Simulation summary

We ran MACE-MPA-0 (machine-learned potential) on ordered Ta1.5Nb0.5S5 (space group Pmm2, no. 25) and found that its lowest optical-branch frequency at the BZ center (negative for an imaginary mode) is -119.2 1/cm.
As measured, Ga0.75Al0.25N (alloy, P63mc) has a band gap of 3.95 eV (film, 106 nm, 300 K, spectroscopic ellipsometry). We ran PBE on ordered Ga0.75Al0.25N (space group Amm2, no. 38) (+2% uniaxial strain along [010]) and found that its calculated VBM–CBM gap is 2.29 eV.
When AuNi6Al (space group P4/mmm) is calculated with PBEsol, the calculated VBM–CBM gap is 0.00 eV.
We ran MEAM (force field) on MnFe2Co2Ni7 (space group Pmmm, no. 47) (-3% biaxial strain in the (001) plane) and found that its strain energy Es is 18.47 meV/atom and its avg. in-plane stress (+ = tension) is -9.198 GPa.
When LiCo2AlO4 (space group C2/m, no. 12) is calculated with rigid-ion Morse (force field), the arithmetic mean of the Voigt and Reuss shear moduli is 97.83 GPa, the Hill-averaged Young's modulus is 249.8 GPa, the νH is 0.277, the longitudinal sound velocity vl (polycrystalline) is 7.810 km s⁻¹, the shear sound speed (polycrystalline) is 4.341 km s⁻¹ and the θD^el is 701.8 K.
When CoMo (space group Pm-3m, no. 221) is calculated with EAM (force field) (remark: not the ground state), the B0 is 186 GPa.
When Mg3Zn3S5Se (space group P3m1, no. 156) is calculated with r2SCAN, the volume per atom is 21.6 Å3/atom.
We ran rev-vdW-DF2 on CuBiOCl2 (space group Cmcm, no. 63) and found that its volume per atom is 18.9 Å3/atom.
In the lab, unstrained Ge (Fd-3m) shows a volume of 22.63 Å³/atom (298 K, diffraction). When hexagonal-diamond Ge (space group P63/mmc) (+1% uniaxial strain along [11-20]) is calculated with PBE, the volume per atom is 24.0 Å3/atom.
When RuFe3C4 (space group R3, no. 146) (+1.12% shear strain between [11-20] and [1-100]) is calculated with PBEsol, the calculated VBM–CBM gap is 0.20 eV.
When CoSiH3 (space group Cmcm, no. 63) (at 4 GPa) is calculated with LDA, the DOS near EF (about ±0.2 eV) is 0.104 states/eV per atom.
We ran HSE06@PBE on ordered Si0.375Ge0.625 (space group Pm, no. 6) (+1% biaxial strain in the (010) plane) and found that its calculated minimum direct energy gap is 0.948 eV.
We ran PBEsol on wurtzite AlAs (space group P6_3mc, no. 186) (-3.6% uniaxial strain along [11-20]) and found that its mean transverse strain ε_trans is 0.883 %.
When Ti3WCo8 (space group R3m, no. 160) is calculated with PBE (remark: doubtful: it includes the strain energy of another functional's geometry), the ΔEf is -0.15 eV atom⁻¹.
When Zn2ZrSiO6 (space group R3, no. 146) is calculated with TASK, the calculated minimum direct energy gap is 5.290 eV.
We ran revTPSS on LaNbS4 (space group Cm, no. 8) (at 2 GPa) and found that its DOS near EF (about ±0.2 eV) is 0.516 states/eV per atom.
When Ge2PbC3 (space group P3m1, no. 156) (-0.75% uniaxial strain along [0001]) is calculated with r2SCAN, the a-axis length is 3.399 angstrom, the length of lattice vector c is 8.603 angstrom, the mass density is 7.495 g/cc, the mean NN distance is 1.907 angstrom, the shortest Ge–X distance (X in the first shell) is 2.056 angstrom and the distance from germanium to the furthest atom in its first coordination sphere is 2.083 angstrom.
When FePt2 (space group P-3m1, no. 164) (on the lattice of FeCo2) is calculated with PW91, the DOS near EF (about ±0.2 eV) is 1.015 states/eV per atom, the avg. Fermi velocity vF is 4.588 10⁵ m/s, the DOS spin polarization near EF is 4.93 % and the largest local spin magnetic moment μ_spin is 2.272 μB.
When SnSiGe2O8 (space group P-1, no. 2) (+1% biaxial strain in the (001) plane, other dimensions held) is calculated with r2SCAN, the mean NN distance is 1.852 angstrom, the shortest Si–X distance (X in the first shell) is 1.795 angstrom and the distance from silicon to the furthest atom in its first coordination sphere is 1.850 angstrom.
When ordered NiGe0.25Si0.75 (space group Pm, no. 6) is calculated with PBE, the mean distance between the nickel site and the 10 closest atoms is 2.519 angstrom.
When In2GaAlO6 (space group R3, no. 146) is calculated with WC (remark: doubtful: it includes the strain energy of another functional's geometry), the ΔEf is -2.03 eV atom⁻¹.
When Cd7SeTe6 (space group R-3m, no. 166) is calculated with LDA, the volume per atom is 25.9 Å3/atom.
We ran MACE-MPA-0 (machine-learned potential) on Li2ZrWO6 (space group P4/m, no. 83) (remark: without LO-TO splitting) and found that its top zone-centre optical mode is 849 1/cm.
When CoCu (space group I4_1/amd, no. 141) is calculated with MACE-MPA-0 (machine-learned potential), the lowest optical-branch frequency at the BZ center (negative for an imaginary mode) is 140.4 1/cm.